First-principles data

Co3Ni (P63/mmc), neutral H interstitial, 24-atom cell, Co-rich / PBEsol / formation energy: -0.03 eV
Pt3Ni (I4/mmm), (100) face, thickness t = 7.7 Å / r²SCAN / density of states within about 0.2 eV of the Fermi level: 1.202 states/eV per atom / spin polarisation near the Fermi level: -37.50 % / largest spin moment on one atom: 1.020 μB
NiCuSn2 (Pmma), neutral Cu vacancy, 32 atoms/cell / HSE06 / density of states within about 0.4 eV of the Fermi level: 0.367 states/eV per atom
BaTiNiAs2 (I-4m2), (100) face, thickness t = 12.0 Å / r²SCAN+rVV10 / magnetic moment: 0.11 μB/atom
K2AgAuS2 (C2/m) / PBEsol / hole mass (harmonic mean over directions): 0.887 m_e / shear modulus (Hill average): 9.52 GPa / Young's modulus (Hill average): 24.24 GPa / Poisson's ratio (Hill average): 0.274 / longitudinal speed of sound in a polycrystal: 2.545 km/s
Ti3InN (C2/m), (100) face, thickness t = 8.9 Å / r²SCAN+SOC / density of states within about 0.2 eV of the Fermi level: 0.890 states/eV per atom
manganese gallate (C2/m), (110) face, thickness t = 5.7 Å / LDA (remark: not the ground state; doubtful: it includes the strain energy of another functional's geometry) / surface energy: 1.03 J/m2
IrPTe (P2_1/c) / r²SCAN / volume: 19.3 Å³/atom
Sc4Co3Zn (P4/mmm), In substituting for Zn, 1 in 4 / SOGGA / density of states within about 0.4 eV of the Fermi level: 0.614 states/eV per atom / spin polarisation near the Fermi level: 6.94 % / net spin moment of the cell: 3.092 μB / largest spin moment on one atom: 0.568 μB
MgIn8 (I4/mmm), Zn incorporated on the Mg sublattice, substituted fraction x = 1/4 / r²SCAN+D3(BJ)-ATM (remark: doubtful) / density of states within about 0.4 eV of the Fermi level: 0.434 states/eV per atom
ZrAuIn (P63mc) / TM / density of states within about 0.2 eV of the Fermi level: 0.297 states/eV per atom
LaPdAuAg (R3m), (11-20) face, thickness t = 11.5 Å / TM / calculated band gap: 0.00 eV
Y3IrAl3SnGe (P3), neutral Y vacancy, pure-element reservoirs, 27-atom supercell / BEEF-vdW (remark: doubtful: it includes the strain energy of another functional's geometry) / formation energy: 2.86 eV
β-tungsten diphosphide, (100) face, thickness t = 6.3 Å / PBEsol / work function: 4.99 eV
indium(I) sulfide (R-3m), neutral In vacancy (3-fold site), 24 atoms/cell / HSE12s / density of states within about 0.4 eV of the Fermi level: 0.284 states/eV per atom
TiMnO4 (I-4m2), (100) face, thickness t = 5.6 Å / r²SCAN / ionization potential: 6.35 eV
MgScCu2Ga2 (P-3m1), neutral Mg-on-Cu antisite defect, pure-element reservoirs, 36-atom supercell / PBEsol / formation energy: 0.62 eV
Sn2SiTeSe2S (Cm) / r²SCAN / formation energy: -0.38 eV/atom
RuCo3Cu (R3m), (11-20) face, thickness t = 7.6 Å / BEEF-vdW / density of states within about 0.2 eV of the Fermi level: 1.085 states/eV per atom / spin polarisation near the Fermi level: -36.81 % / largest spin moment on one atom: 1.827 μB
lanthanum fluorosulfide (P-6m2), (11-20) face, thickness t = 4.1 Å / HSE12s / calculated smallest direct gap: 2.640 eV [experiment: bulk LaSF (P4/nmm): optical gap 2.8 eV (at an unstated temperature)]
Mg6ZrS8 (I4/mmm), Sb incorporated on the S sublattice (6-fold site), substituted fraction x = 1/16 / PBEsol (remark: doubtful) / net spin moment of the cell: 0.327 μB / largest spin moment on one atom: 0.083 μB
Ti7Ni3 (P6_3mc) / SevenNet-l3i5 (machine-learned potential) / lowest optical phonon at the zone centre (negative if imaginary): 59.96 cm⁻¹
TaMo3S7Se (P3m1) / v2-sregTM / density of states within about 0.4 eV of the Fermi level: 0.193 states/eV per atom
Si2CGe (Cm), neutral Si vacancy (site 8 of 8), 48 atoms/cell / r²SCAN+SOC / density of states within about 0.4 eV of the Fermi level: 0.140 states/eV per atom